First-principles data

crystal & symmetry & method & remark & result & expt. \\
\hline
HgCd2O2Cl2 & No. 12 & DFT-HSE06 & - & computed E_g (direct) 2.97 eV; computed fundamental gap including spin–orbit effects 2.84 eV; computed direct gap E_g,dir with spin-orbit coupling included 2.98 eV & - \\
C20H16CoN6O10 & No. 2 & DFT-HSE06 & - & computed E_g (direct) 3.95 eV & - \\
vivianite-type Mg3(PO4)2·8H2O & - & r2SCAN+rVV10 & - & computed E_g (direct) 5.82 eV & - \\
zavaritskite (BiOF) & No. 129 & GW (G0W0 from r2SCAN) & - & computed E_g (direct) 4.98 eV; quasiparticle weight at the valence band maximum 0.77; quasiparticle weight at the conduction band minimum 0.84; computed fundamental gap including spin–orbit effects 4.51 eV; computed direct gap E_g,dir with spin-orbit coupling included 4.51 eV & band gap = 3.93 eV (powder, diffuse reflectance), band gap = 3.64 eV \\
Rb3AgGe4 & No. 59 & DFT-r2SCAN & - & computed E_g (direct) 1.58 eV & - \\
C8H22N2O7 & P21 & r2SCAN+rVV10 & - & computed E_g (direct) 5.25 eV & - \\
BiGaTi2S6 & P21/m & DFT-HSE06 & - & computed E_g (direct) 1.02 eV & - \\
Ba2ZnTeS5 & No. 36 & DFT-HSE06 & - & computed E_g (direct) 1.31 eV; computed fundamental gap including spin–orbit effects 1.06 eV; computed direct gap E_g,dir with spin-orbit coupling included 1.25 eV & - \\
C3H7BaN3O3S3 & No. 14 & DFT-HSE06 & - & computed E_g (direct) 3.66 eV; computed fundamental gap including spin–orbit effects 3.58 eV & - \\
Dy3NTe3 & No. 14 & r2SCAN+rVV10 & 4f levels left out & computed E_g (direct) 1.39 eV; computed fundamental gap including spin–orbit effects 1.22 eV; computed direct gap E_g,dir with spin-orbit coupling included 1.22 eV & - \\
PtOF2 & No. 29 & DFT-HSE06 & - & computed E_g (direct) 2.47 eV; computed fundamental gap including spin–orbit effects 2.24 eV; computed direct gap E_g,dir with spin-orbit coupling included 2.41 eV & - \\
CsDyS2 & No. 194 & r2SCAN+rVV10 & 4f levels left out & computed E_g (direct) 3.09 eV & - \\